Calculated properties

PET-MAD-S 1.6 (machine-learned potential) predicts that LiHg (R3̄m) has a volume per atom of 19.6 Å³ per atom. In experiments on LiHg (Pm-3m), the volume is 17.76 Å³/atom (diffraction).
DFT (PBEsol) predicts that Ni₃Sn₄ (C2/m) (under biaxial strain of -1% in the (100) plane) has a volume per atom of 17.3 Å³ per atom. As measured, unstrained Ni3Sn4 (C2/m) has a volume of 17.86 Å³/atom (diffraction).
Tersoff (force field) gives ordered Si₀.₅Ge₀.₅ (Pmma) a volume per atom of 21.3 Å³ per atom.
rev-vdW-DF2 gives rock salt tantalum carbide (+1% axial strain in the [111] direction) a volume per atom of 11.2 Å³ per atom. As measured, unstrained TaC (Fm-3m) has a volume of 11.04 Å³/atom (diffraction).
r²SCAN+rVV10 predicts that KBiGe2O6 (I-42m) has a volume per atom of 10.8 Å³ per atom.
DFT (PBE) gives ScCu₂InO₄ (P3̄m1) (+1% axial strain in the [11̄00] direction) a volume per atom of 13.7 Å³ per atom.
MACE-MPA-0 (machine-learned potential) predicts that ordered In₁.₅Al₀.₅O₃ (R3) (under biaxial strain of +1.2% in the (0001) plane) has a volume per atom of 12.1 Å³ per atom.
PET-MAD-S 1.6 (machine-learned potential) gives CsSnBr₂I (Amm2) (+1% axial strain in the [001] direction) a volume per atom of 42.4 Å³ per atom.
DFT (PBE) gives MgZn₅O₆ (R3) (under biaxial strain of -2% in the (0001) plane) a volume per atom of 12.1 Å³ per atom.
DFT (PBEsol) gives TaW₂Mo₂ (C2/m) (under biaxial strain of +0.8% in the (001) plane) a volume per atom of 16.0 Å³ per atom.
DFT (PBEsol) predicts that Ca₂ZrSnO₆ (Fm3̄m) has a volume per atom of 13.4 Å³ per atom.
DFT (PBEsol) gives YSc₄InN₆ (Amm2) (under biaxial strain of -2.4% in the (001) plane) a volume per atom of 13.7 Å³ per atom.
DFT (PBE) predicts that WAl (Cmmm) has a volume per atom of 15.4 Å³ per atom.
PBE+D3(BJ) gives Hf₃NbS₈ (P2/m) a volume per atom of 20.6 Å³ per atom.
PET-MAD-S 1.6+D3(BJ) (machine-learned potential) gives Cu2InGaTe4 (I-4) (+3% uniaxial strain along [001]) a volume per atom of 28.5 Å³ per atom.
r²SCAN+rVV10 gives AgTlSe₂ (I4̄m2) a volume per atom of 24.6 Å³ per atom. In the lab, AgTlSe2 (P-31m) shows a volume of 28.01 Å³/atom (diffraction).
DFT (PBEsol) predicts that Al3GaPAs3 (Pmm2) has a volume per atom of 22.2 Å³ per atom.
DFT (PBE) predicts that CdZnSeTe (Pmm2) has a volume per atom of 29.6 Å³ per atom.
PET-OMat-S (machine-learned potential) predicts that AgAu2N (P4/mmm) (-1% biaxial strain in the (001) plane) has a volume per atom of 20.1 Å³ per atom.
PET-OMAD-S+D3(BJ) (machine-learned potential) predicts that beta-antimony telluride (C2/m) has a volume per atom of 28.4 Å³ per atom. In experiments on Sb2Te3 (R-3m), the volume is 31.24 Å³/atom (diffraction).
SevenNet-0 (machine-learned potential) predicts that hcp Sc (P63/mmc) has a volume per atom of 24.6 Å³ per atom. Experimentally, Sc (P63/mmc) has a volume of 24.81 Å³/atom (diffraction).
DFT (PBE) gives ordered AlP₀.₂As₀.₆Sb₀.₂ (Imm2) (under biaxial strain of +2.4% in the (001) plane) a volume per atom of 24.8 Å³ per atom.
MACE-MPA-0 (machine-learned potential) predicts that ordered Ge₀.₄Si₀.₆ (R3m) (under biaxial strain of +1.2% in the (0001) plane) has a volume per atom of 21.9 Å³ per atom.
MACE-MPA-0+D3(BJ) (machine-learned potential) gives ordered Hf₀.₅Ti₀.₅O₂ (P4̄m2) a volume per atom of 10.4 Å³ per atom.
optB88-vdW predicts that HfCd2 (P63/mmc) has a volume per atom of 20.6 Å³ per atom.
revTPSS gives In₂GaN₃ (P3m1) a volume per atom of 14.4 Å³ per atom.
PET-MAD-S 1.6 (machine-learned potential) gives PdPtGeSi (Pm) (under biaxial strain of -1.5% in the (100) plane) a volume per atom of 15.4 Å³ per atom.
vdW-DF-cx predicts that ordered MgBr₁.₅I₀.₅ (P3m1) (at 2 GPa) has a volume per atom of 26.8 Å³ per atom.
DFT (PBEsol) predicts that Rb₂CuAsCl₆ (P3̄m1) has a volume per atom of 25.4 Å³ per atom.
SevenNet-0 (machine-learned potential) predicts that ordered Cd₀.₅Zn₀.₅Ga₂O₄ (C2/m) (under biaxial strain of +0.5% in the (001) plane) has a volume per atom of 11.4 Å³ per atom.
MACE-MPA-0 (machine-learned potential) gives Ta₆O (C2/m) (under biaxial strain of -2% in the (001) plane) a volume per atom of 16.4 Å³ per atom.
DFT (PBE) gives PdNiGeSi (Pm) a volume per atom of 14.4 Å³ per atom.